Calculated properties

TlGaTe2 (I4/mcm) | r2SCAN+rVV10 | theoretical minimum direct band gap: 0.75 eV
YCd₄O(BO₃)₃ (Cm) | r2SCAN | cohesive energy E_coh: 5.30 eV/atom
pyrite-type SiP₂ (Pa-3) | PBE | formation energy from the elements: -0.1 eV/atom
cubic antiperovskite MgNi₃C | BLYP | speed of sound for longitudinal waves: 5.92 km s⁻¹ | transverse elastic wave velocity: 2.65 km s⁻¹ | characteristic Debye temperature Θ: 381 K; vs experiment: Debye temperature 284 K (calorimetric, T³ term of the low-temperature heat capacity)
GdN (Fm-3m) | HSE06+D3 | theoretical band gap Eg: 0.0 eV; vs experiment: GdN (Fm-3m): band gap 0.95 eV (film, 95 nm, optical absorption)
1T-VSe₂ | PBE0 | theoretical minimum direct band gap: 1.52 eV
CsCl-type TlBr (Pm-3m) | BLYP (remark: negative for an imaginary frequency, so the structure is unstable in this method) | TO phonon frequency at Γ: -27.4 cm-1; vs experiment: zone-centre TO phonon 43 cm⁻¹ (infrared reflectivity oscillator fit)
alpha-P₄S₃ | r2SCAN | cohesive energy E_coh: 3.37 eV/atom
Na₃Sn₂ClF₆ (R-3c) | LDA | mean atomic volume: 15 Å3/atom
B1 NbC | HSE06 | C33: 740 GPa | C44: 195 GPa | C66: 195 GPa; vs experiment: C44 150 GPa (rock salt, single crystal)
B2 HoRh | RPBE | cell length a: 3.441 Å; vs experiment: a = 3.377 Å (diffraction)
YIG (Y₃Fe₅O₁₂) | r2SCAN0 | cell length a: 12.326 Å; vs experiment: a = 12.38 Å (garnet, 298 K)
AuI (P4₂/ncm) | BEEF-vdW, with its ensemble's spread | formation energy from the elements: -0.1 eV/atom; vs experiment: formation enthalpy 0 eV/atom (298 K)
Cu2O(SO4) (C2/m) | BLYP | theoretical band gap Eg: 0.3 eV
Mn7SiO12 (I41/acd) | r2SCAN0 | bulk elastic modulus: 204 GPa
PtSe₂ (P-3m1) | r2SCANh (remark: without LO-TO splitting) | maximum zone-center phonon frequency (no LO-TO splitting): 237 cm-1
KFeO2 (Pbca) | PBE+U (remark: in its own antiferromagnetic order) | net magnetic moment μ: 0.0 μ_B/atom
BiPS₄ (Ibca) | vdW-DF2 | formation energy from the elements: -0.3 eV/atom
zinc-blende BP | r2SCAN+D4 | mean atomic volume: 12 Å3/atom; vs experiment: volume 11.68 Å³/atom (diffraction)
anti-CdI2-type Ta₂C | r2SCAN0 | mean atomic volume: 14 Å3/atom; vs experiment: volume 13.77 Å³/atom (293 K, diffraction)
scheelite-type SrWO₄ | PBE | cell length a: 5.489 Å | cell length c: 12.136 Å; vs experiment: a = 5.41, c = 11.92 Å (H0_4 type)
cubic SiP₂O₇ (Pa-3) | rVV10 | cell length a: 7.713 Å; vs experiment: a = 7.48 Å (K6_1 type)
PdTe₂ (P-3m1) | HSE06 | mean atomic volume: 24 Å3/atom; vs experiment: volume 23.90 Å³/atom (113 K, diffraction)
SiI4 (Pa-3) | HSE06 | mean atomic volume: 56 Å3/atom; vs experiment: volume 42.98 Å³/atom (diffraction)
wolframite InTaO4 (P2/c), on the r2SCAN structure | G0W0 and the Bethe-Salpeter equation, for the lowest exciton, which may be dark or indirect (remark: estimated for the indirect exciton, with the direct one at 5.25 eV) | theoretical optical energy gap: 5.05 eV
rock-salt SrTe (Fm-3m) | HSE06 | C33: 79.6 GPa | C44: 15.9 GPa | C66: 15.9 GPa
NaI (Fm-3m) | r2SCAN | speed of sound for longitudinal waves: 2.88 km s⁻¹ | transverse elastic wave velocity: 1.65 km s⁻¹ | characteristic Debye temperature Θ: 168 K; vs experiment: longitudinal speed of sound 2.72 km/s (298 K), transverse speed of sound 1.518 km/s (NaCl structure, polycrystal, derived from elastic constants and density, VRH average), Debye temperature 165 K (calorimetric)
Gd₄GaSbS₉ (Aea2) | LAK (remark: in its own antiferromagnetic order) | net magnetic moment μ: 0.0 μ_B/atom
KY(TeO₃)₂ (Pnma) | r2SCAN0 | cell length a: 13.595 Å | b-axis length: 5.978 Å | cell length c: 8.564 Å; vs experiment: a = 13.563, b = 5.991, c = 8.56 Å (298 K, diffraction, on the paper's own axes)
CaZnOS (P6₃mc) | BEEF-vdW | theoretical band gap Eg: 2.8 eV; vs experiment: band gap 3.7 eV (experimental value quoted from Sambrook et al. 2007)
ScAu₂ (I4/mmm) | LAK | formation energy from the elements: -0.8 eV/atom; vs experiment: formation enthalpy -250.2 kJ/mol, or -0.8644 eV/atom (high-temperature direct synthesis calorimetry)
hcp Gd (P63/mmc) | HSEsol | bulk elastic modulus: 40 GPa; vs experiment: bulk modulus 38 GPa (ultrasonic wave)